DFT results

crystal, space group, system, functional, remark, volume [Å³ per atom], observed
KNa2VO4, "I-42m, no. 121", at 5 GPa, PBEsol, -, 14, -
ordered In0.75Al0.25As0.25Sb0.75, "Pm, no. 6", -, LDA, -, 31, -
BiSb3Se2Te4, Pm, -, rVV10, -, 33, -
ordered CuAl0.5Ga1.5O4, "R-3m, no. 166", -, HSE06, -, 10, -
TiNi4Ga, "F-43m, no. 216", -, PET-OMat-S (machine-learned potential), -, 12, -
Mg3ZnO4, Pm-3m, -, LDA, -, 9, -
Na2GeBr2Cl2, "Cmmm, no. 65", -, PET-OMat-S (machine-learned potential), -, 28, -
Ru2ZnAl3, "Cmmm, no. 65", -, SevenNet-l3i5 (machine-learned potential), -, 14, -
MnFe3, "Pm-3m, no. 221", -, PBEsol, doubtful, 10, -
MnNiF6, R-3, -, HSE06, -, 12, -
3R-MoSSe, -, under biaxial strain of +0.75% in the (0001) plane, r2SCAN+D3(BJ), -, 19, -
cesium bromide, "P63/mmc, no. 194", -, mBEEF, -, 50, -
Al5PBi2Sb2, "R3m, no. 160", under biaxial strain of -0.8% in the (0001) plane, r2SCAN, -, 28, -
AlGa2NAs2, "Imm2, no. 44", uniaxial [100] strain of +2.25%, SevenNet-l3i5 (machine-learned potential), -, 19, -
MgRh2In, "P4/mmm, no. 123", -, r2SCAN+SOC, -, 16, -
W3N, "P6322, no. 182", -, r2SCAN+SOC, -, 13, -
ordered Sn0.25Si0.125Ge0.625, "Cm, no. 8", under biaxial strain of +2% in the (001) plane, PBEsol, -, 26, -
Y4VP2Se, P2/m, -, BEEF-vdW, -, 24, -
Hf2Mo, "Cmcm, no. 63", -, MACE-MPA-0 (machine-learned potential), -, 20, -
Sb2O5, Fdd2, -2% biaxial strain in the (001) plane, r2SCAN, -, 14, unstrained Sb2O5 (C2/c): volume 11.37 Å³/atom (diffraction)
Ti3ZnN, "Pm-3m, no. 221", -, revTPSS, -, 14, -
LiYS2, I41/amd, -1.6% biaxial strain in the (001) plane, mBEEF, -, 20, -
Ta2O5, C2/m, at 6 GPa, LDA, -, 13, Ta2O5 (Pmmm) at ambient pressure: volume 12.73 Å³/atom (diffraction)
Tl2ZnSiTe4, "I-42m, no. 121", -, vdW-DF-cx, -, 29, -